Calculated properties

r2SCAN+rVV10 run on Ni2SiO4 (Fd-3m), -1.6% biaxial strain in the (110) plane finished: highest spin moment of any atom = 1.678 μ_B, total energy per atom referenced to zero strain = 5.940 meV/atom, mean biaxial stress (tension positive) = -6.520 GPa; vs experiment: unstrained Ni2SiO4 (Pnma): ordered moment = 2.03 μB (for Ni, 2 K, neutron powder diffraction)
HSE run on Zn4Ni2Y (I4/mmm, tetragonal) finished: min. optical phonon freq. at Γ (imag. as negative) = 88.26 cm⁻¹
HSE run on Au3RbSi (R3m, rhombohedral), +1.5% biaxial strain in (11-20), no Poisson relaxation finished: min. optical phonon freq. at Γ (imag. as negative) = 43.46 cm⁻¹
HSE run on CuPdS2 (Pmna, orthorhombic) finished: electronic density of states near the Fermi level (within about 0.2 eV) = 0.241 states/eV per atom